DFT results

Within r2SCAN, Hf2TiCN2 [Imm2] ((001) in-plane biaxial strain of +1.5%) is found to have a mean atomic volume of 11 A^3/atom.
WAg [Pm-3m] (at 2 gigapascals) was studied in EAM (force field), where its mean atomic volume equals 16 A^3/atom.
Within LDA, CsCu4Se3 [P4/mmm] is found to have a density of 6.654 g/cm3, an average nearest-neighbor distance of 2.534 Å, a unit-cell parameter a of 3.933 Å, a lattice constant c of 10.07 Å and an average distance from the Cu site to its 8 nearest neighbors of 2.608 Å. Measurements on it find a = 4.09, c = 10.07 Å.
CsBa2AsBr2 [P-6m2] ((0001) in-plane biaxial strain of +0.75%) was studied in PBE (remark: doubtful), where its static dielectric constant ε0 equals 13.
Within rVV10, Pb4SSeTe2 [R3m] is found to have an average electron effective mass of 0.12 m_0.
PtIrGe2 [Pmc2_1] ((001) in-plane biaxial strain of +0.8%) was studied in PET-OMat-S (machine-learned potential), where its E(ε) − E(0) equals 1.340 meV/atom and its mean in-plane stress σ∥ (positive = tensile) equals 1.617 GPa.
Within PW91, Tl4V2O7 [P-3m1] (uniaxially strained by +1% along [1-100]) is found to have a direction-averaged hole mass mh (harmonic mean) of 0.715 m_0.
SrBaHf2O6 [P4/mmm] was studied in PBEsol, where its formation energy from the elements equals -3.5 eV/atom.
Within RPBE, MgZn6O7 [Cm] (+0.5% biaxial strain in the (001) plane) is found to have an average electron effective mass of 0.19 m_0.
PdFe [Pm-3m] was studied in LDA (remark: not the ground state), where its total magnetic moment per atom equals 1.7 μ_B/atom. In experiments on Fe0.5Pd0.5 (alloy, Fm-3m), the saturation moment per atom is 1.604 μB.
TiNbCo4 [F-43m] was studied in PBE, where its density of electronic states g(E) within roughly 0.2 eV on either side of the Fermi level equals 1.474 states/eV per atom, its spin polarization near EF equals -9.24 % and its largest on-site spin moment equals 0.373 μB.
Cd2HgF6 [Immm] ((100) plane strained biaxially by +2%, remaining dimensions unchanged) was studied in LDA, where its mean in-plane stress σ∥ (positive = tensile) equals 4.785 GPa.
Within MACE-MPA-0 (machine-learned potential), TiHfCN [R3m] is found to have a formation energy from the elements of -1.4 eV/atom.
Within r2SCAN, rutile SnO2 [P42/mnm] (remark: doubtful: it includes the strain energy of another functional's geometry) is found to have an energy difference ΔE with respect to the C2/c phase of -332.3 meV/atom.
Pb2ScTaO6 [P4/mmm] was studied in MACE-MPA-0 (machine-learned potential), where its formation energy from the elements equals -2.5 eV/atom.
Pb2HfNbO6 [P4/mmm] (uniaxially strained by -3% along [100]) was studied in LDA, where its mean atomic volume equals 13 A^3/atom.